Calculated properties

## ScAlN₂ [#129]
DFT-PBEsol results
remark: doubtful: two programs disagree under PBEsol
lowest optical phonon at the zone centre (negative if imaginary): 164.2 cm⁻¹

## Pt₃B₂ [#167]
DFT (r2SCAN) results
density of states within about 0.2 eV of the Fermi level: 0.134 states/eV per atom

## IrNi₅ [#65], (010) in-plane biaxial strain of -2.25%, no out-of-plane cell relaxation
DFT-PBEsol results
remark: without LO-TO splitting
highest zone-center phonon frequency: 315 cm⁻¹

## Ti₂Si [#140]
DFT-PBEsol results
resistivity at 300 K: 26.2 μΩ cm

## OsSi4As4 [P1]
DFT (r2SCAN) results
remark: doubtful
mean electron effective mass: 0.39 electron masses

## SrZnP [#12]
PET-OMat-S (machine-learned potential) results
formation energy: -0.74 eV per atom

## InGa₃PBi₃ [#25]
DFT (r2SCAN) results
volume: 30.2 Å³ per atom

## LiBrF₂ [#166]
DFT (r2SCAN) results
remark: doubtful
hole mass (harmonic mean over directions): 0.935 m_e

## PbMgBiH [P4/nmm]
DFT (LDA) results
theoretical band gap: 0.00 eV

## La₃PAs₂ [#71]
DFT (r2SCAN) results
volume: 29.2 Å³ per atom

## BAlIn₂N₃P [#38]
MGGAC results
mean electron effective mass: 0.20 electron masses

## ScTaO₂ [#160]
DFT (r2SCAN) results
density of states within about 0.2 eV of the Fermi level: 0.293 states/eV per atom
mean Fermi velocity: 3.162 10⁵ m/s
Drude plasma energy (mean over directions): 2.584 eV
Drude plasma energy (in the basal plane): 3.047 eV
Drude plasma energy (along c): 1.212 eV
resistivity times mean free path, ρλ (mean over directions): 25.56 10⁻¹⁶ Ω m²

## WS [#109]
PET-MAD-S 1.6 (machine-learned potential) results
volume: 14.2 Å³ per atom

## Si₂N₂O [#36], biaxial ε∥ = +1.5%, (001) plane
mBEEF results
volume: 12.1 Å³ per atom
measured: unstrained Si2N2O (Cmc21): volume 11.70 Å³/atom (diffraction)

## Cu₂HfSe₃ [#11]
DFT-PBEsol results
remark: without LO-TO splitting
highest zone-center phonon frequency: 259 cm⁻¹

## YNiGe [#129]
DFT-PBEsol results
formation energy: -0.80 eV per atom